Simulation summary

Within HSE06 hybrid DFT, In₂Ge₂O₇ [Fd-3m, #227] is found to have a calculated minimum direct band gap of 3.154 eV. Measurements on In2Ge2O7 (C2/m) find a band gap of 4.43 eV.

Within HISS+SOC, Al₄InN₂P₃ [R3m, #160] (+3% (10-10) biaxial strain) is found to have a calculated minimum direct band gap of 0.642 eV, a strain energy of 21.80 meV atom⁻¹ and a ⟨σ_∥⟩ (tension positive) of 6.723 GPa.

Within mBJ, GaAl3As4 [Pm] is found to have a calculated minimum direct band gap of 1.929 eV. When Ga0.25Al0.75As (alloy, F-43m) is measured, the smallest direct gap is 2.42 eV (300 K, Schottky barrier photoresponse).

Al₂ZnSe₄ [I-42m, #121] (+2% (110) biaxial strain) was studied in HSE06 hybrid DFT, where its calculated minimum direct band gap equals 2.789 eV, its strain energy equals 6.009 meV atom⁻¹ and its ⟨σ_∥⟩ (tension positive) equals 1.925 GPa. Measurements on unstrained Al2ZnSe4 (I-4) find a band gap of 3.52 eV (13 K, optical energy gap).

Within r²SCAN50, delafossite CuGaO2 [R-3m] is found to have a calculated minimum direct band gap of 7.694 eV. Experimentally, CuGaO2 (Pna21) has a band gap of 1.47 eV (powder, diffuse reflectance absorption edge).

Within r2SCAN meta-GGA, LiAgNaSb [P6₃mc, #186] (-0.5% (0001) biaxial strain) (remark: doubtful: the gap is so narrow that the bands may be crossed or inverted) is found to have a calculated minimum direct band gap of 0.070 eV.

Within HSE06 hybrid DFT, Zn2SiO4 [I-42m] (at 3 GPa) is found to have a calculated minimum direct band gap of 5.256 eV. Experimentally, Zn2SiO4 (willemite, R-3) at ambient pressure has a band gap of 5.4 eV.

Ba₅Te₃SSe [Cm, #8] was studied in HSE06 hybrid DFT, where its calculated minimum direct band gap equals 2.716 eV.

AgLaLi₂I₆ [P-3m1, #164] was studied in DSH, where its calculated minimum direct band gap equals 5.583 eV.

LaAlPAs [P-4m2] was studied in r2SCAN meta-GGA (remark: doubtful: the gap is so narrow that the bands may be crossed or inverted), where its calculated minimum direct band gap equals 0.020 eV.

Within r²SCAN+D3(BJ), AgScTe₂ [R3m, #160] is found to have a calculated minimum direct band gap of 1.211 eV.

Within DFT (PBEsol), Ca₃N₂ [P-3m1, #164] is found to have a calculated minimum direct band gap of 2.107 eV. As measured, Ca3N2 (α, anti-bixbyite, Ia-3) has a band gap of 1.55 eV.

Within HSE06 hybrid DFT, ZnCa₂AsSb [Cmc2₁, #36] is found to have a calculated minimum direct band gap of 1.174 eV.

Within DD-RSH-CAM, CdTe is found to have a calculated minimum direct band gap of 1.563 eV. In experiments on it, the band gap is 1.44 eV (cubic, direct).

Nb₂Sr₂O₇ [C2/m, #12] was studied in CAM-B3LYP, where its calculated minimum direct band gap equals 9.048 eV. Measurements on Nb2Sr2O7 (layered perovskite, Cmc21) find a band gap of 3.9 eV.

Within HSE06 hybrid DFT, Pd3Nb2O8 [P-1] (on the lattice of Cu3Nb2O8) (remark: doubtful) is found to have a calculated minimum direct band gap of 1.561 eV.